First-principles data

According to SCAN0, monoclinic Mg2Pb2P3As (C2) has a calculated smallest direct gap of 1.747 eV.
According to HSE, orthorhombic In4BP3As2 (Imm2) has a calculated smallest direct gap of 0.799 eV and a median energy of the optical transitions of 4.495 eV.
According to LC-ωPBE, C4H12F4O2Te2Pb2 (P-1) (at 4.5 GPa) has a calculated smallest direct gap of 9.426 eV.
According to HSE, Lu3CuO6 (P-1) (+3% uniaxial strain along [010]) has a calculated smallest direct gap of 2.101 eV.
At the HSE level, orthorhombic CsNa2P (cesium sodium phosphide) (Pmmn) shows a calculated smallest direct gap of 1.029 eV.
At the HSE level, Ac2HfN2S2 (I4/mmm) (+3% uniaxial strain along [001], other dimensions held) shows a calculated smallest direct gap of 2.067 eV, a hole mass (harmonic mean over directions) of 0.378 m_e, an energy relative to the unstrained cell of 7.470 meV/atom and a uniaxial stress, positive in tension of 3.735 GPa.
According to HSE, WO3 (Pm-3m) (at 10 GPa) has a calculated smallest direct gap of 2.907 eV. Experiment gives WO3 (P21/c) at ambient pressure a smallest direct gap of 3.5 eV (direct optical gap, photoelectrochemical).
At the mBJ level, monoclinic Sr2In2O2S3 (C2/m) shows a calculated smallest direct gap of 3.297 eV.
According to DFT-LDA, SrAg2F8 (I422) has a calculated smallest direct gap of 1.786 eV.
At the OFR2 level, AgSc4AlSe8 (P-42m) (+2.4% uniaxial strain along [100]) shows a calculated smallest direct gap of 1.802 eV.
At the DSH level, tetragonal Cs2InH5 (cesium indium hydride) (P4/mmm) shows a calculated smallest direct gap of 4.146 eV.
At the HSE level, beta-lead monoxide (external pressure of 2 GPa) shows a calculated smallest direct gap of 3.026 eV. When PbO (P4/nmm) at ambient pressure is measured, the smallest direct gap is 2.84 eV (300 K, optical absorption).
According to r2SCAN0, BaCa5ZrO8 (Immm) (on the lattice of BaSr5ZrO8) has a calculated smallest direct gap of 5.689 eV.
According to GW (G₀W₀@r2SCAN), rhombohedral ScSiO (R-3m) (fixed YSiO cell) has a calculated smallest direct gap of 1.407 eV and a median energy of the optical transitions of 3.838 eV.
At the GGA-PBEsol level, rhombohedral Pb7Se3Te4 (R-3m) (R-3m-ordered, unlike-pair fraction 43%) shows a calculated smallest direct gap of 0.454 eV.
At the HSE level, monoclinic MgAgAlSe3 (magnesium silver aluminum selenide) (Cm) ([010] axis strained by -3%, remaining dimensions unchanged) shows a calculated smallest direct gap of 1.980 eV, a hole mass (harmonic mean over directions) of 0.851 m_e, an energy relative to the unstrained cell of 6.009 meV/atom and a uniaxial stress, positive in tension of -2.576 GPa.